Formula	Space group	Case	Method	Volume [Å³ per atom]	measured
cubic W	Im3̄m, No. 229	-	r²SCAN	15.9	volume 15.85 Å³/atom (298 K, diffraction)
tetragonal Ba₂Au₄CuGe₃	P4̄m2, No. 115	-	PET-MAD-S 1.6 (machine-learned potential)	22.2	-
tetragonal TlTe	I4/mcm, No. 140	-	r²SCAN	34.3	TlTe (P42/nmc): volume 31.97 Å³/atom (diffraction)
trigonal MgZn₂SeTe₂	P3m1, No. 156	-	PET-OMat-S (machine-learned potential)	29.0	-
trigonal Ba₃SrRh₂O₉	P3̄m1, No. 164	-	PET-OMat-S (machine-learned potential)	16.1	-
orthorhombic ordered Ta₁.₅Nb₁.₅W	Imm2, No. 44	-	r²SCAN	17.4	-
V3Rh2Pt	P4/mmm	-	AM05	13.3	-
La3TaS7	Cmcm	-	GGA-PBEsol	22.8	-
monoclinic C₂CdN₂Se₂	C2/m, No. 12	at 0.5 GPa	DFT-LDA	18.5	-
Cu6PbWS8	F-43m	-	SG4	19.7	-
tetragonal MgPt₄PdSb	P4/mmm, No. 123	+1.5% biaxial strain in the (001) plane	GGA-PBEsol	16.8	-
monoclinic ZrTi₂NiSi₄	Pm, No. 6	-2.4% biaxial strain in the (001) plane	PET-OMat-S (machine-learned potential)	15.5	-